First-principles data

compound; space group; case; method; result; lab value
AuO8RbS2; P-1; -; DFT (PBEsol); volume 15.3 Å³ per atom; volume = 14.54 Å³/atom (diffraction)
ordered Sn0.25Si0.75STe; P1; -; r2SCAN+D3(BJ); energy of formation -0.39 eV per atom; -
HfTiSi2S8; I-4m2; -; PBEsol+DMFT; computed band gap 1.11 eV; -
cubic perovskite MoO3Pb; -; -; DFT (r2SCAN); computed band gap 0.00 eV; -
Be3Cd2Zn2Se7; R3m; -; GW (G0W0@r2SCAN); computed smallest direct gap 2.382 eV; -
LiMgPPt; F-43m; -; DFT (PBEsol); volume 14.1 Å³ per atom; -
InAlN2; R-3m; +2.4% biaxial strain in the (0001) plane; PET-OMAD-S+D3(BJ) (machine-learned potential); "energy relative to the unstrained cell 19.40 meV/atom; mean in-plane stress, positive in tension 11.71 GPa"; -
Ag3NbSe4; P-43m; -; DFT (r2SCAN); hole mass (harmonic mean over directions) 0.658 m_e; -